Calculated properties

Experimentally, MoO2 (P21/c) has a density of 6.47 g/cm³ (given as specific gravity). At the r2SCAN+U level, rutile MoO2 in P42/mnm shows a shear modulus G of 99.7 GPa, a Young's modulus of 263 GPa, a Poisson's ratio of 0.32, a calculated density of 6.13 g/cm3, a bulk modulus (K) of 242 GPa and a universal anisotropy index A^U of 2.1. According to r2SCAN+rVV10, Na2USn2S6 in C2/m has a S 3p electron count per atom (filled states) of 4.6 and a band center ε_3p − E_VBM of occupied S states of -2.62 eV. According to r2SCAN shifted to the HSE06 gap, BaIn2O4 in Pnma has a n_a(589 nm) of 2.07, a refractive index for 589 nm light polarised parallel to the b-axis of 2.10 and a c-axis refractive index at 589 nm of 2.06. Measurements on SbTi3 (Pm-3n) find a Debye temperature of 251 K (polycrystal, calorimetric, T³ term of the low-temperature heat capacity). At the r²SCAN level, A15 SbTi3 (remark: metallic, and in good metals electrons carry most of the heat) shows a K/G of 1.87, a longitudinal wave speed c_L of 5.78 km/s, a transverse wave speed c_T of 3.23 km/s, an average sound velocity of 3.59 km/s, a Debye temperature θ_D of 409 K and a minimum lattice thermal conductivity of 1.0 W/(m·K). At the r2SCAN+U+rVV10 level, monoclinic Cl6Tl3V in P21/c, no. 14 shows a Tl 6s electron count per atom (filled states) of 1.9, a band center ε_6s − E_VBM of occupied Tl states of -3.46 eV, a Tl 6p electron count per atom (filled states) of 0.8, a V 3d electron count per atom (filled states) of 3.4, a band center ε_3d − E_VBM of occupied V states of -2.02 eV and a Cl 3p electron count per atom (filled states) of 5.4. At the r²SCAN level, CsAsIF3 in C2/m shows a splitting of the top two valence bands of 0.47 eV. At the r²SCAN level, monoclinic F8KReTl2 in P2/m, no. 10 shows a shortest Re–F bond length of 1.87 Å, a shortest Tl–F bond length of 2.42 Å and a shortest K–F bond length of 2.59 Å. According to r2SCAN+rVV10, tetragonal CoLa2TeZn in P4/mmm, no. 123 (remark: metallic, and in good metals electrons carry most of the heat) has a K/G of 1.94, a longitudinal wave speed c_L of 3.93 km/s, a transverse wave speed c_T of 2.17 km/s, an average sound velocity of 2.42 km/s, a Debye temperature θ_D of 246 K and a minimum lattice thermal conductivity of 0.54 W/(m·K). At the r²SCAN level, monoclinic B4Fr2O9Si in C2, no. 5 shows an energy above hull (E_hull) of 0.0 meV atom⁻¹, a calculated density of 4.68 g/cm3 and a ΔE_f with SOC of -2.647 eV atom⁻¹. According to r2SCAN+rVV10, monoclinic IMnSbSe2 in C2/m, no. 12 has a net magnetization of 0.00 μB per atom. At the r²SCAN level, hexagonal B2Hf4InSn in P-6m2, no. 187 shows a density of states at the Fermi level with spin-orbit coupling of 0.39 per eV per atom. According to r2SCAN+rVV10, triclinic Er2O13Te5 in P-1, no. 2 has a m_e* of 1.30 m_0. According to r2SCAN shifted to the HSE06 gap, orthorhombic CuH5MgNa2 in Cmc21, no. 36 has a refractive index n (λ → ∞) of 1.91, an ε_inf of 3.64, an index of refraction at 589 nm of 1.99, a long-wavelength refractive-index anisotropy of 0.152, a Δn at 589 nm of 0.196 and a constringence of 16. According to r2SCAN with spin–orbit coupling, Rb2Pb2O3 in I213 has a band gap E_g including spin-orbit coupling (r2SCAN) of 1.50 eV. According to r2SCAN+rVV10, monoclinic ordered Cs1.5Na0.5InBr3 in C2/m, no. 12 has a splitting of the top two valence bands of 0.13 eV. At the r²SCAN level, Rb2HgPdF6 in Fm-3m shows a Rb 4p electron count per atom (filled states) of 6.0, a band center ε_4p − E_VBM of occupied Rb states of -9.97 eV, a Hg 5d electron count per atom (filled states) of 9.9, a band center ε_5d − E_VBM of occupied Hg states of -5.60 eV, a Pd 4d electron count per atom (filled states) of 8.3 and a band center ε_4d − E_VBM of occupied Pd states of -2.23 eV.